compound; symmetry; case; functional; remark; calculated band gap [eV]; measured
chalcopyrite silver gallium disulfide; No. 122; -; WC; -; 0.96; band gap 2.56 eV
B3 Ca3 Li1 Mg1 N6; No. 166; under biaxial strain of +2.4% in the (0001) plane; BLYP; -; 1.98; -
GeO2 (germanium(IV) oxide); No. 141; -; LDA; -; 2.52; GeO2 (rutile, P42/mnm): band gap 4.68 eV
C7 Ge5; No. 8; under biaxial strain of -1.5% in the (010) plane; LDA; -; 0.00; -
Mo1 Se4 Ti1; No. 187; sheared by +1.5% between the [0001] and [11-20] axes; GFN1-xTB (tight binding); doubtful: it relaxed to a cell whose proportions differ from the given one's by over 8%; 0.00; -
As1 Ga1 Mo1; No. 107; under biaxial strain of -1.6% in the (110) plane; PBE; -; 0.00; -
Al3 O6 Y1; No. 12; under biaxial strain of -1.2% in the (001) plane; HSE06@PBE; -; 6.51; -
Bi2 Mg1 O6 Ti1; No. 148; under biaxial strain of -1.5% in the (0001) plane; r2SCAN; -; 2.91; -
Hf1 O6 Sr2 Zr1; No. 124; under biaxial strain of +1.5% in the (001) plane; HSE06@PBE; -; 5.56; -
LaI3; P63/m; -; PBE0; -; 3.83; LaI3 (Cmcm): band gap 3.3 eV
Al1 Ga2 Sb3; No. 44; under 8 GPa pressure; HSE06@PBE; -; 1.30; -
As1 B2 Sb1; No. 156; -; GW (G0W0@PBE); -; 1.14; -
O6 Pb1 Sn1 Sr2; No. 87; -; B3LYP; -; 2.12; -
Ga2 N1 P1; No. 8; -; LDA; -; 0.00; -
Al3 Co2 Cu3; No. 187; at the lattice parameters of Ir2Cu3Al3; PBE; -; 0.00; -
cubic lead hafnium oxide; No. 221; -; LDA+U; -; 2.37; PbHfO3 (perovskite, Pbam): band gap 3.4 eV (optical measurement)
Cu3TaTe3Se; R3m; +1.2% biaxial strain in the (10-10) plane; r2SCAN; -; 1.16; -
Au6 Cd1 Se6 Zr1; No. 146; under 2 GPa pressure; HSEsol; -; 1.09; -
In2Al3AsSb4; Imm2; -; PBE+D3; -; 0.42; -
Ba1 O6 Sn1 Sr1 Ti1; No. 131; -; PBE; doubtful: the cells may differ in a second way, such as a distortion that only some of them made, so their differences needn't come from the stated change; 2.79; -
Sn2PtS6; P-3m1; -; GW (G0W0@PBE); -; 1.18; -
ordered Ga0.5Al0.5Sb; No. 160; -; GW (G0W0@PBE); -; 0.94; -
ScInN2; R-3m; -; PBEsol; -; 1.81; -
Al1 Fe1 La2 O6; No. 148; under biaxial strain of +3% in the (0001) plane; vdW-DF-cx; doubtful: the gap is so narrow that the bands may be crossed or inverted; 0.11; -
ZnSe (zinc monoselenide); No. 225; -; HSE06; -; 0.00; ZnSe (cubic, F-43m): band gap 2.8 eV
Be2 Cd4 Se1 Te5; No. 25; -; PBEsol; -; 0.95; -
ordered Hf0.5Ti0.5N; No. 187; under biaxial strain of -3% in the (11-20) plane; LDA; -; 0.00; -
RbBr; Fm-3m; on the lattice of KBr; GW (G0W0@PBE); -; 6.93; unstrained RbBr (rocksalt, Fm-3m): band gap 7.4 eV
HfWO5; Pmn21; on the lattice of TiWO5; HSE03; -; 1.98; -
BC2N; Pmm2; -; revPBE; -; 1.80; BC2N (phase not stated): band gap 2.0 eV
Ag1 Cu2 Ga1; No. 123; under biaxial strain of +2% in the (001) plane; PBEsol; -; 0.00; -
Ga1 Ge2 S5 Sb1; -; sheet, at the lattice parameters of ScGe2SbS5; HSE06; -; 1.08; -